Task: estimate the PBE result for InAuO [Cmme] (remark: without LO-TO splitting).
Answer: highest optical phonon frequency at Γ 519 cm-1

Task: estimate the MACE-MPA-0 (machine-learned potential) result for Mg₃ZnO₄ [Pm3̄m, No. 221].
Answer: G_VRH 99.88 GPa, Young's modulus (Voigt–Reuss–Hill average) 247.1 GPa and energy difference ΔE with respect to the C2/m phase -2.77 meV atom⁻¹

Task: estimate the PBEsol result for ZrSe2 [P42/nmc].
Answer: calculated band gap 0.37 eV
Experiment gives ZrSe2 (P-3m1) a band gap of 1.2 eV.

Q: What does SevenNet-l3i5 (machine-learned potential) give for CTi₃O₈ [P3m1, No. 156]?
A: The minimum optical phonon frequency ω_min at the Γ point (imaginary modes negative) is -163.7 cm-1.

Task: estimate the PET-OMat-S (machine-learned potential) result for Al₄P₂AsSb [Amm2, No. 38].
Answer: atomic volume 23.7 Å^3/atom

Q: What does SevenNet-l3i5 (machine-learned potential) give for CuAu-ordered Ga₂SbAs [P4̄m2, No. 115]?
A: The enthalpy of formation is -0.22 eV atom⁻¹.

Q: What does PBEsol give for scandium orthoaluminate [R3c, No. 161]?
A: The incompressibility is 190 GPa.
As measured, ScAlO3 (Pnma) has a bulk modulus of 218 GPa (isothermal equation of state from diffraction to 5.2 GPa).

Task: estimate the SCAN result for Ga₃AlN₃P [P3m1, No. 156] (strained +4.5% in shear between [0001] and [11̄00]).
Answer: mean density of states in a window of roughly ±0.2 eV centred on EF 0.054 states/eV per atom